Calculations on C₁₁H₁₅CuCl₂N₂O₂ (P1, #1) with r2SCAN+D3(BJ) yield a directional harmonic mean hole mass ⟨1/m_h*⟩⁻¹ of 3.453 m₀.

With HSE06, we obtain for Ti₃Nb₃Pt₂ (R32, #155) (remark: doubtful: it includes the strain energy of another functional's geometry) an enthalpy of formation of -0.67 eV per atom.

Calculations on SnZnSSe (P3m1) (+3% biaxial strain in the (0001) plane) with evGW0@r2SCAN yield a calculated E_g^dir of 1.420 eV.

Calculations on TiTaMn₄ (F-43m, #216) with r2SCAN (remark: doubtful) yield an enthalpy of formation of -0.06 eV per atom.

Measurements on unstrained Se (P3221) find a smallest direct gap of 1.95 eV (at an unstated temperature). Calculations on Se (C2221) (-3% uniaxial strain along [010]) with r2SCAN+D3(BJ) (remark: doubtful: it relaxed to a cell whose proportions differ from the given one's by over 8%) yield a calculated E_g^dir of 1.667 eV.

Calculations on CuZrN₂ (P3m1, #156) with WC yield a calculated bandgap energy of 0.00 eV.

With HSE06+D3, we obtain for C₁₆H₁₁BrO (P2₁/c, #14) (at 3 GPa) a d_max from Br to its first coordination shell of 1.913 Å and a relative volume variation of -15.05 %.

Calculations on BeSe (P-3m1) with HSE06+BSE yield a binding energy E_b of the lowest-energy direct exciton of 0.479 eV and a refractive index n at 589 nm with electron-hole interaction of 2.499.

With PBEsol, we obtain for MgZnIn₄Se₈ (R3m, #160) a mass density of 5.551 g cm⁻³, a mean nearest-neighbour distance of 2.623 Å, a lattice constant a of 7.962 Å, a lattice constant c of 19.30 Å and an average of the 6 shortest interatomic distances from the Zn site of 2.637 Å.

Calculations on Zr₂FeAs₂ (P6₃/mmc, #194) with r2SCAN yield an electronic density of states near the Fermi level (within about 0.2 eV) of 0.451 states/eV per atom.

Calculations on Ru₂NiSnSi₂ (P4/mmm, #123) with HSE06 yield an enthalpy of formation of -0.44 eV per atom.

With r2SCAN, we obtain for C₈H₈I₄ (P2₁/c, #14) (+2% uniaxial strain along [010]) an effective mass of electrons of 1.81 m₀.

Calculations on InNbF₈ (Amm2, #38) with rev-vdW-DF2 yield an effective mass of electrons of 0.65 m₀.

Calculations on Pb₂Cd₂SnSe₅ (P-1, #2) (at 2 GPa) with HSE12s yield a calculated E_g^dir of 1.376 eV.

When Ni3S4 (Fd-3m) at ambient pressure is measured, a = 9.48 Å and the density is 4.7 g/cm³. Calculations on spinel Ni₃S₄ (at 8 GPa) with r2SCAN yield a lattice constant a of 9.215 Å, a mass density of 5.166 g cm⁻³, a mean nearest-neighbour distance of 2.152 Å, a shortest S–X distance (X in the first shell) of 2.120 Å, a d_max from S to its first coordination shell of 2.234 Å and a relative volume variation of -5.376 %.

With r2SCANh, we obtain for BaCaMnO₄ (I4mm, #107) (+1.5% uniaxial strain along [001], other dimensions held) a calculated bandgap energy of 1.84 eV.

With EAM (force field), we obtain for WPd3 (Pm-3n) (on the lattice of WNi3) a compression modulus of 601 GPa.

With MACE-MPA-0 (machine-learned potential), we obtain for In₃P₂As (I-4m2, #119) (remark: without LO-TO splitting) a maximum zone-center phonon frequency (no LO-TO splitting) of 313 cm⁻¹.

Calculations on CaYCu₄ (F-43m, #216) with PBEsol yield an electronic density of states near the Fermi level (within about 0.2 eV) of 0.603 states/eV per atom, a modulus of rigidity (Hill average) of 34.36 GPa, an E_VRH of 90.83 GPa, an elastic constant C11 of 125.0 GPa, an elastic constant C12 of 64.79 GPa and an elastic constant C44 of 37.51 GPa.

Calculations on C4H6AuF6N2P (Pa-3) (-2% uniaxial strain along [110]) with HISS+SOC (remark: doubtful: the cells may differ in a second way, such as a distortion that only some of them made, so their differences needn't come from the stated change) yield a calculated E_g^dir of 6.048 eV.

With PBEsol, we obtain for Cu₂ZnGeTe₄ (Aem2, #39) an energy relative to the ordered I-4 structure of 42.42 meV per atom.

Calculations on Zr₂Pt₃ (I4/mmm, #139) with PET-MAD-S 1.6 (machine-learned potential) yield a modulus of rigidity (Hill average) of 50.26 GPa, an E_VRH of 135.3 GPa, a Poisson's ratio (Hill) of 0.346, an isotropic aggregate V_P of 3.898 km/s, a speed of sound (shear waves, polycrystal) of 1.891 km/s and a Debye characteristic temperature from elastic data of 240.8 K.

With N12-SX, we obtain for Fe₇TlN₂ (P4/mmm, #123) a largest local spin magnetic moment μ_spin of 3.028 μ_B.

Calculations on K3AlF6 (Fm-3m) (started as Fm-3m) with evGW0@r2SCAN yield a calculated bandgap energy of 11.13 eV.